Computed values

crystal; symmetry; system; theory; remark; result; measured
CuAu-ordered GaP0.5As0.5; -; -; PET-OMAD-S (machine-learned potential); without LO-TO splitting; highest zone-center phonon 340 cm⁻¹; -
ordered CdS0.6Se0.4; R3m; -0.75% uniaxial strain along [0001]; PBEsol; -; electron effective mass 0.08 electron masses; -
NbWSi4; C2/m; -1% biaxial strain in the (001) plane; r2SCAN; -; "lattice constant a 8.525 Å; lattice constant b 3.208 Å; lattice constant c 6.526 Å; density 7.800 g/cm³; mean distance to the nearest neighbour 2.625 Å; shortest distance from Si to its first shell of neighbours 2.618 Å"; -
SnSi7; I-42m; on the lattice of GeSi7; PET-MAD-S 1.6 (machine-learned potential); -; "shear modulus (Hill average) 49.10 GPa; Young's modulus (Hill average) 127.0 GPa; elastic constant C11 149.1 GPa; elastic constant C12 79.50 GPa; elastic constant C13 79.33 GPa; elastic constant C33 149.2 GPa"; -
ordered WSe0.5Te1.5; P3m1; -2.4% uniaxial strain along [11-20]; LDA; -; volume 22.4 Å³ per atom; -
O2Zr; P4_2/nmc; -3.6% biaxial strain in the (110) plane, other dimensions held; revPBE; -; calculated band gap 3.95 eV; unstrained O2Zr (tetragonal, P42/nmc): band gap 5.8 eV
HfO6TiV; P3m1; at 5 GPa; LDA; -; "density of states within about 0.2 eV of the Fermi level 0.300 states/eV per atom; spin polarisation near the Fermi level 99.99 %; largest spin moment on one atom 0.986 μB"; -
B1 CdS; -; -; rev-vdW-DF2; "doubtful; without LO-TO splitting"; highest zone-center phonon 136 cm⁻¹; CdS (F-43m): highest zone-centre phonon 246 cm⁻¹ (film, 4.1 nm, 100 K, in situ resonant Raman)
ordered Ta0.5Nb0.5Al2; P2; on the lattice of TaNbSi4; PBEsol; -; density of states within about 0.4 eV of the Fermi level 0.742 states/eV per atom; -
Hf2S5SeZr; -; two-dimensional structure; PBE; -; calculated smallest direct gap 1.075 eV; -
AgMg; R-3m; -; WC; -; resistivity times mean free path, ρλ (along c) 8.899 10⁻¹⁶ Ω m²; -
TaNbO5; Pm; +2% biaxial strain in the (010) plane; CHGNet 0.3.0 (machine-learned potential); doubtful; "energy relative to the unstrained cell 14.43 meV/atom; mean in-plane stress, positive in tension 6.012 GPa"; -
ordered Hf0.25Zr0.25Ti0.5Si2; Cm; -; PBE; -; "lattice constant a 7.234 Å; lattice constant b 7.245 Å; lattice constant c 7.317 Å; density 5.274 g/cm³; mean distance to the nearest neighbour 2.538 Å; β of the conventional cell 104.3 °"; -
GeMgN2; R3m; +0.75% biaxial strain in the (0001) plane; mBJ; -; calculated smallest direct gap 1.268 eV; GeMgN2 (Pna21): band gap 4.28 eV (film, optical transmittance)
AlGaO3; R3m; -; PBE; -; hole mass (harmonic mean over directions) 0.798 m_e; -
AuGa2InSb4; Pmm2; -; PBEsol; -; "density 6.514 g/cm³; mean distance to the nearest neighbour 2.670 Å; lattice constant a 4.320 Å; lattice constant b 4.339 Å; lattice constant c 12.76 Å; mean distance from the Au site to its 4 nearest neighbours 2.666 Å"; -
Co6Fe5Pt; Pmmm; +3.6% shear strain between [100] and [001]; EAM (force field); -; "energy relative to the unstrained cell 6.017 meV/atom; shear stress 4.707 GPa"; -
CCr3N4Ta2; Amm2; -; PET-OMat-S (machine-learned potential); -; formation energy -0.62 eV per atom; -
Ge3Si; P3m1; -; optB86b-vdW; -; lowest optical phonon at the zone centre (negative if imaginary) 55.64 cm⁻¹; -
BaZrTe6; Amm2; +1.5% biaxial strain in the (001) plane; PBE+D3(BJ); -; "longest distance from Zr to its first shell of neighbours 3.233 Å; strain normal to the (001) plane -0.731 %"; -
Rb12IClBr10; C2/m; -; PBEsol; doubtful; hole mass (harmonic mean over directions) 1.197 m_e; -
Nb2O5; Pbam; -; TPSS; -; calculated band gap 2.71 eV; Nb2O5 (phase not stated): band gap 3.48 eV
ordered Hf0.2Zr0.8O2; I4/mmm; -; SevenNet-l3i5+D3(BJ) (machine-learned potential); -; formation energy -3.40 eV per atom; -
PdNiGe4; R-3m; -; LDA; -; density of states within about 0.2 eV of the Fermi level 0.393 states/eV per atom; -
CGeSi2; P3m1; +3% biaxial strain in the (0001) plane, other dimensions held; PBEsol; -; "mean distance to the nearest neighbour 2.077 Å; shortest distance from Ge to its first shell of neighbours 2.167 Å; longest distance from Ge to its first shell of neighbours 2.167 Å"; -
MoS4Se2W2; -; two-dimensional structure; RPBE; -; calculated band gap 1.76 eV; -
ordered GeZr0.5Ti0.5O3; Amm2; -; mBJ; -; hole mass (harmonic mean over directions) 0.942 m_e; -
C2GeMn6Zn; P4/mmm; +0.5% uniaxial strain along [001]; PBE; -; "density of states within about 0.2 eV of the Fermi level 0.726 states/eV per atom; spin polarisation near the Fermi level -38.14 %; largest spin moment on one atom 1.544 μB"; -
CaZn5O6; P3m1; -; revPBE+D3(BJ); -; electron effective mass 0.22 electron masses; -
Al3AsP2; I-4m2; -; PBE; -; "density 2.776 g/cm³; mean distance to the nearest neighbour 2.406 Å; lattice constant a 3.948 Å; lattice constant c 16.72 Å; mean distance from the Al site to its 4 nearest neighbours 2.417 Å"; -
LaLuO3; P3m1; +2.4% biaxial strain in the (0001) plane; MACE-MPA-0 (machine-learned potential); -; volume 15.0 Å³ per atom; -
RuTa; P4/mmm; +2% biaxial strain in the (001) plane; r2SCAN; -; "density of states within about 0.2 eV of the Fermi level 1.084 states/eV per atom; mean Fermi velocity 4.401 10⁵ m/s"; -